| crystal | symmetry | system | expt. | functional | remark | result |
|---|---|---|---|---|---|---|
| orthorhombic TaZrC2 | Pmm2, #25 | - | - | PBE | - | DOS within ~0.2 eV of EF 0.671 states/eV per atom; average electron speed at the Fermi level 3.075 10⁵ m/s |
| rhombohedral Zr2Hf3N5 | R-3m, #166 | - | - | WC | - | DOS within ~0.2 eV of EF 0.333 states/eV per atom |
| M'-YTaO4 | P2/c | -1% uniaxial strain along [010] | unstrained YTaO4 (P2/c): volume 12.25 Å³/atom (diffraction) | PET-OMat-S (machine-learned potential) | - | average volume per atom 13 A^3/atom |
| orthorhombic MnCu2GeS4 | - | - | - | SevenNet-l3i5 (machine-learned potential) | - | average volume per atom 19 A^3/atom |
| GaAlNP | Pmm2 | - | - | PBEsol | doubtful | DOS within ~0.2 eV of EF 0.047 states/eV per atom |
| AgNi2In | F-43m | - | - | PBEsol | - | crystallographic density Dx 9.899 g cm⁻³; average distance from each atom to its closest neighbor 2.646 Å; a 6.111 Å; average Ni-site bond length (8 nearest neighbors) 2.646 Å |
| Sc2MnS4 | Fd-3m | - | volume 21.30 Å³/atom (diffraction) | PBE | - | average volume per atom 21 A^3/atom |
| tetragonal RuTiBa2O6 | P4/mmm, #123 | - | - | PBE | - | net magnetic moment μ 0.0 μB/atom |
| tetragonal platinum dialuminide (PtAl2) | I4/mmm, #139 | under biaxial strain of -2% in the (001) plane | - | PET-OMat-S (machine-learned potential) | - | lowest q = 0 optical phonon frequency ν_opt (minus sign if imaginary) 166.1 cm-1 |
| tetragonal vanadium(V) oxide (V2O5) | I4/mmm, #139 | - | V2O5 (Pmmn): density 3.352 g/cm³ (295.75 K, pyknometry) | PBEsol | - | crystallographic density Dx 2.820 g cm⁻³; average distance from each atom to its closest neighbor 1.779 Å; a 4.944 Å; unit-cell parameter c 8.764 Å; average V-site bond length (5 nearest neighbors) 1.792 Å |
| trigonal Al2YLuO6 | P-3m1, #164 | - | - | PBEsol | - | lowest q = 0 optical phonon frequency ν_opt (minus sign if imaginary) 96.18 cm-1 |
| tetragonal Cd2SSe | P-4m2, #115 | - | - | PBE+D3(BJ) | - | theoretical band gap 0.7 eV |
| filled skutterudite Fe4LaP12 | - | under biaxial strain of +2.25% in the (001) plane | - | PBEsol | - | strain energy Es 16.22 meV/atom; ⟨σ∥⟩ (tension positive) 8.082 GPa |
| SnGe2C2 | R3m | - | - | PET-OMAD-S (machine-learned potential) | without LO-TO splitting | highest phonon wavenumber at q = 0 (without LO–TO splitting) 1053 cm-1 |
| ScTaAl2 | Pmn21 | - | - | LDA (VWN) | - | DOS within ~0.2 eV of EF 0.645 states/eV per atom |
| cubic In3Li | Pm-3m, #221 | keeping the YIn3 lattice | - | PW91 | - | longitudinal sound speed in the polycrystalline material 2.448 km/s; transverse elastic wave velocity in the polycrystal 1.106 km/s; elastic-constant Debye temperature TD 126.7 K |